DFT results

We ran GGA-PBEsol on HfTi3N4 [Cmmm] and found that its average DOS within approximately ±0.2 eV of the Fermi level is 0.421 states/eV per atom. We ran GFN1-xTB (tight binding) on rhombohedral SnSi₇C₈ [R3m] (+1% uniaxial strain along [11-20]) and found that its orientationally averaged effective hole mass (harmonic average) is 1.533 m_0. Measurements on K3Sb (P63/mmc) find a volume of 42.02 Å³/atom (diffraction). When hexagonal K₃Sb [P6₃/mmc] is calculated with PET-MAD-S 1.6 (machine-learned potential), the volume is 43.2 Å3/atom. When rhombohedral ZnNi₃O₄ [R-3m] is calculated with GGA-PBE, the highest spin magnetic moment among all atomic sites is 1.326 μ_B. When rhombohedral NaLiTaNbSe₆ [R3] is calculated with GGA-PBE, the CBM effective mass is 0.41 m_0. When monoclinic W₄SSe₇ [Pm] is calculated with PBE+D3(BJ) (remark: doubtful), the CBM effective mass is 0.45 m_0. We ran GGA-PBE on cubic Mg₂TlCd [F-43m] and found that its average DOS within approximately ±0.2 eV of the Fermi level is 0.497 states/eV per atom. When monoclinic Cd₂SSe [Pm] is calculated with GGA-PBE, the computed energy gap is 0.71 eV. When monoclinic Zr₄Hf₃N₇ [C2/m] (+1% biaxial strain in the (001) plane) is calculated with r²SCAN+rVV10, the average DOS within approximately ±0.4 eV of the Fermi level is 0.288 states/eV per atom. When monoclinic YSc₆InN₈ [C2/m] (+2.4% uniaxial strain along [001]) is calculated with GGA-PBE, the volume is 12.3 Å3/atom. We ran GGA-PBEsol on monoclinic HfSi₃O₈ [C2] and found that its ΔH_f is -2.98 eV per atom. When CaC₂-I is calculated with r2SCAN meta-GGA, the computed energy gap is 1.67 eV. We ran GGA-PBEsol on trigonal TiSnS₄ [P3m1] (remark: doubtful) and found that its orientationally averaged effective hole mass (harmonic average) is 0.728 m_0. When rhombohedral Sc₂YInO₆ [R3] is calculated with GW (G₀W₀@PBE), the computed lowest direct band-gap energy E_dir is 5.170 eV. When InAlN2 [P3m1] (+1.5% biaxial strain in the (0001) plane) is calculated with DFT-LDA (remark: doubtful), the static ε_r is 10.7. We ran MACE-MPA-0 (machine-learned potential) on In2GaAlO6 [P-6m2] and found that its volume is 11.6 Å3/atom.